Computed values

At the hybrid DFT (HSE06) level, the (010) face of monoclinic CsRbIn2O2 (Cm) (3.6 Å thick film) shows an average distance from each atom to its closest neighbor of 2.322 Å, a vertical distance between the film's topmost and bottommost nuclei of 6.195 Å and a smallest interatomic separation of 2.110 Å.

According to PET-MAD-S 1.6 (machine-learned potential), a neutral titanium-on-niobium antisite (TiNb) in rhombohedral TiNb2Ru4Al (R-3m) (vs. pure elements, 32 atoms/cell) has an energy of formation of -1.18 eV.

At the BEEF-vdW level, the (010) face of monoclinic Cd2P3I (C2/c) (4.6 Å thick film) shows a computed direct band gap of 0.351 eV. Measurements on bulk Cd2P3I (Cc) find a band gap of 1.83 eV.

At the DFT-PBEsol level, a slab model of the (100) surface of CaMgPt2Al (slab thickness of about 10 Å) shows a lattice parameter a of 4.089 Å, a lattice constant b of 11.50 Å, an average distance from each atom to its closest neighbor of 2.617 Å and a thickness d from the bottommost to the topmost atom of 8.476 Å.

At the MACE-MPA-0 (machine-learned potential) level, tetragonal MnPd3Al4 (P4/mmm) shows a bulk modulus K of 125 GPa.

According to DFT (r2SCAN), ruthenium-site tin (SnRu) in rhombohedral Ba2LaRuO6 (R-3) (substituted fraction x = 1/4) (remark: not the ground state) has a lattice parameter a of 6.110 Å, a lattice constant c of 14.74 Å, an average distance from the impurity site to the 6 nearest atoms of 2.069 Å and a volumetric strain based on volume per atom of 1.229 %.

At the hybrid DFT (HSE06) level, neutral hydrogen in an interstitial position (H_{i}) in triclinic Sc3Si5 (P1) (32-atom supercell) shows an average DOS within approximately ±0.4 eV of the Fermi level of 0.235 states/eV per atom.

According to MEAM (force field), the (001) face of orthorhombic Mn (Cmcm) (13.1 Å thick film) has a surface formation energy of 1.41 J m-2.

At the r2SCAN+SOC level, zinc-site gold (AuZn) (site 2 of 2) in tetragonal Ti12AgZn3 (P4/mmm) (substituted fraction x = 1/6) shows an average DOS within approximately ±0.4 eV of the Fermi level of 1.251 states/eV per atom.

At the PET-OMAD-S (machine-learned potential) level, rhombohedral SrCa3Ir2Rh6 (R3m) shows an isotropic shear modulus μ (Hill approximation) of 53.81 GPa, a Hill Young's modulus E_H of 143.1 GPa, a highest phonon frequency at q = 0 for the cell used in the calculation of 254.9 cm-1, an enthalpy of mixing ΔH_mix from the R-3m end members Ca2IrRh3 and Sr2IrRh3 of 4.751 meV/atom, a polycrystalline Poisson's ratio ν (Hill average) of 0.330 and a longitudinal acoustic velocity (polycrystalline average) of 4.712 km s⁻¹.

At the PET-MAD-S 1.6 (machine-learned potential) level, tetragonal PtAuSn4 (P4/mmm) shows an isotropic shear modulus μ (Hill approximation) of 14.22 GPa, a Hill Young's modulus E_H of 40.20 GPa, a stiffness matrix element C11 of 98.48 GPa, a stiffness matrix element C12 of 75.40 GPa, a stiffness matrix element C13 of 59.43 GPa and a stiffness matrix element C33 of 112.2 GPa.

At the DFT (r2SCAN) level, orthorhombic HfPt7 (Fmmm) shows a computed VBM–CBM gap of 0.00 eV.